Calculated properties

Ni3Al2Si [P4/mmm]
functional: PBEsol
C33: 230.2 GPa
C44: 117.6 GPa
Poisson's ratio (Voigt–Reuss–Hill average): 0.324
isotropic aggregate VP: 6.712 km s⁻¹
transverse wave speed cT in a polycrystalline solid: 3.428 km s⁻¹
Debye temperature from elastic constants: 507.7 K

VPd [Pmma]
functional: r²SCAN
formation energy from the elements: -0.16 eV per atom

In2Ga2Te3Se3 [Cm]
functional: r2SCAN+D3(BJ)
hole effective mass (harmonic mean over directions): 0.448 m0
highest zone-center phonon frequency of the computed cell: 252.6 cm⁻¹
InGaSe3–InGaTe3 mixing energy (Cmc21 endmembers as reference): 28.77 meV per atom

Cd3Sn3Se2Te4 [C2/m]
functional: PBEsol
formation energy from the elements: -0.32 eV per atom

ordered Ba0.5Sr0.5NiSi [Imma]
functional: PBEsol
incompressibility: 27 GPa

BaAu2SnTe4 [I222]
functional: LC-ωPBE
calculated band-gap energy: 5.19 eV

Ca2ZrO4 [Pbam]
functional: r²SCAN
electron effective mass m*: 0.96 m0

ordered In0.5Al0.5P [P-4m2], under biaxial strain of +3% in the (100) plane
functional: PBEsol
calculated Eg (direct): 1.000 eV
lab value: In0.5Al0.5P (zincblende random alloy, F-43m): smallest direct gap 2.6 eV (film, low-temperature optical absorption)

Pb3SnSTe3 [R3m], +2% uniaxial deformation along [0001]
functional: PBEsol
atomic volume: 30.9 Å³/atom

MnNi7 [Fm-3m], under biaxial strain of -2.25% in the (001) plane
functional: PBEsol
net spin moment: 0.95 μ_B/atom

double perovskite Ba2ScNbO6
functional: r²SCAN
calculated Eg (direct): 3.218 eV

Ir4Mg4AlB [C2/m]
functional: r²SCAN
mean distance d_avg of the 9 nearest atoms from the Mg site: 2.856 angstrom